DFT results

Crystal	Symmetry	Case	Theory	Remark	Result	experiment
PI5 (phosphorus pentaiodide)	P4/nmm	-	HSE06+D3(BJ)	doubtful	density of states within about 0.4 eV of the Fermi energy 0.452 states/eV per atom	-
Ga2SeS	R3m	-	PET-OMat-S+D3(BJ) (machine-learned potential)	without LO-TO splitting	maximum zone-center phonon frequency (no LO-TO splitting) 328 cm^-1	GaSe0.5S0.5 (alloy, layered hexagonal, P63/mmc): highest zone-centre phonon 340 cm⁻¹ (Raman spectroscopy)
VMn3Se6	R-3	-0.8% biaxial strain in the (0001) plane	DFT-PBEsol	-	average volume per atom 17.6 Å^3/atom	-
Ir4As4TeS3	R3	-	DFT-PBEsol	-	formation enthalpy -0.54 eV per atom	-
CI2Se4	Pna2_1	-	PET-OMat-S+D3(BJ) (machine-learned potential)	doubtful: it relaxed to a cell whose proportions differ from the given one's by over 8%	formation enthalpy 0.13 eV per atom	-
Al3PSeS2	Cm	-	rev-vdW-DF2	-	average volume per atom 22.9 Å^3/atom	-
C8H6O4S2W	P-1	P = 1 GPa	SOGGA	-	directional harmonic mean hole mass ⟨1/m_h*⟩⁻¹ 3.344 m_e	-
AlAsSSe3	P1	+0.8% axial strain in the [010] direction	GW (G0W0@r2SCAN)	-	calculated direct band gap 2.644 eV	-
Ba2SrFe3O9	P-3m1	+2.25% shear strain between [11-20] and [1-100]	r2SCAN+rVV10	-	magnetic moment per atom 0.80 μB per atom	-
In3N2Sb	P31m	+2% axial strain in the [0001] direction	vdW-DF-C09	-	density of states within about 0.4 eV of the Fermi energy 0.228 states/eV per atom	-
La3CuGeS7	P6_3	-	DFT-HSE06	-	formation enthalpy -1.76 eV per atom	-
LiMnC2O6	R-3	-	rMS-RPBEl	-	magnetic moment per atom 0.40 μB per atom	-
MnPd	P4/mmm	-	WC	not the ground state	calculated band gap 0.00 eV	-
RuInF6	R-3m	-	MGGAC	not the ground state	largest on-site spin moment 2.147 μB	-
LiHfPd2	Fm-3m	-	DFT (LDA)	-	formation enthalpy -0.62 eV per atom	-
Fe2Co2In	R-3m	-	HSE03	-	magnetic moment per atom 1.90 μB per atom	-
Ti3Ir2Cu2Al	Pmm2	-	PET-OMat-S (machine-learned potential)	without LO-TO splitting	maximum zone-center phonon frequency (no LO-TO splitting) 319 cm^-1	-
NbWMo4	Cmmm	-	HISS	-	density of states within about 0.2 eV of the Fermi energy 0.371 states/eV per atom; Hill-averaged shear modulus G_H 137.3 GPa; Young's modulus E in the Hill approximation 356.0 GPa; ν_H 0.296; polycrystalline longitudinal sound velocity 6.390 km/s; transverse sound velocity v_t of the polycrystalline aggregate 3.438 km/s	-
1T-palladium diselenide	-	-	DFT-r2SCAN	-	average volume per atom 20.5 Å^3/atom	PdSe2 (Pbca): volume 21.20 Å³/atom (diffraction)
C8H6N2O2Se4	P-1	-	HSE06+D3(BJ)	-	average volume per atom 13.0 Å^3/atom	-
W2Cu5Pt7Au2	I-42m	-	DFT-r2SCAN	-	average volume per atom 14.6 Å^3/atom	-
Ti2Pd5Cu	I4/mmm	-	DFT-PBEsol	-	magnetic moment per atom 0.12 μB per atom	-
PbSnTe2	P4/mmm	-	PET-OMat-S (machine-learned potential)	-	E − E(Pmm2 ordering) 3.040 meV per atom	-
MgMn2Hg2Te5	Cm	-	PET-OMat-S (machine-learned potential)	-	compression modulus 36 GPa	-